First-principles data

## monoclinic GeSbSe [C2/m]
HSE results
calculated band gap: 0.53 eV

## rhombohedral ordered K0.5Na0.5SbO3 [R-3]
HSE results
calculated band gap: 4.67 eV

## Tl2MgNiAl4F18 [P-1]
r²SCAN results
calculated band gap: 3.41 eV

## AsP [Fm-3m]
r²SCAN results
calculated band gap: 0.00 eV
experiment: AsP (alloy, Cmce): band gap 0.23 eV (FTIR absorption)

## rhombohedral ordered ZnIn1.5Ga0.5O4 [R-3m]
HSE results
calculated band gap: 3.13 eV

## orthorhombic aluminum antimonate [Cmmm]
HSE results
calculated band gap: 3.94 eV

## monoclinic Li2NiGeO4 [P2/c]
r²SCAN results
calculated band gap: 3.19 eV

## triclinic BaCrP2O7 [P-1]
r2SCAN+U results
calculated band gap: 2.70 eV